Computed values

Formula & Symmetry & Theory & Remark & Result & expt. \\
\hline
HfAu2 & Immm & r²SCAN & the magnetic order is undecided & largest local moment 0.10 μB; volume magnetization μ_0M 0.04 T; abs((N_↑ − N_↓)/(N_↑ + N_↓)) at E_F 23 % & - \\
Ba12V4O19 & C2/m & r²SCAN & the magnetic order is undecided & largest local moment 0.85 μB; volume magnetization μ_0M 0.07 T; abs((N_↑ − N_↓)/(N_↑ + N_↓)) at E_F 100 %; energy by which FM order is favored over the best competing order 1 meV per magnetic atom & - \\
Y166 & P6/mmm & r²SCAN & the magnetic order is undecided & largest local moment 3.77 μB; volume magnetization μ_0M 0.95 T; abs((N_↑ − N_↓)/(N_↑ + N_↓)) at E_F 33 %; energy by which FM order is favored over the best competing order 1 meV per magnetic atom & ordered moment = 2.15 μB (powder, for Mn, 2 K, neutron diffraction) \\
antiperovskite Co3SnC & Pm-3m & r²SCAN & - & largest local moment 0.97 μB; volume magnetization μ_0M 0.60 T; abs((N_↑ − N_↓)/(N_↑ + N_↓)) at E_F 43 %; energy by which FM order is favored over the best competing order 46 meV per magnetic atom & - \\
Gd12Nb3AsO28 & C2/m & r²SCAN & the magnetic order is undecided & largest local moment 6.87 μB; volume magnetization μ_0M 0.00 T; energy by which FM order is favored over the best competing order -3 meV per magnetic atom & - \\
V12CuGe3 & Pmmm & r²SCAN & - & largest local moment 0.99 μB; volume magnetization μ_0M 0.00 T; abs((N_↑ − N_↓)/(N_↑ + N_↓)) at E_F 0.00 %; energy by which FM order is favored over the best competing order -11 meV per magnetic atom & - \\
cubic Laves phase ScCo2 & - & r²SCAN & - & largest local moment 1.53 μB; volume magnetization μ_0M 0.60 T; abs((N_↑ − N_↓)/(N_↑ + N_↓)) at E_F 61 %; energy by which FM order is favored over the best competing order 72 meV per magnetic atom & - \\
bcc chromium metal & - & r²SCAN & - & largest local moment 2.51 μB; volume magnetization μ_0M 0.00 T; abs((N_↑ − N_↓)/(N_↑ + N_↓)) at E_F 0.00 %; energy by which FM order is favored over the best competing order -260 meV per magnetic atom & ordered moment = 0.62 μB (bcc, for Cr, spin-density-wave state) \\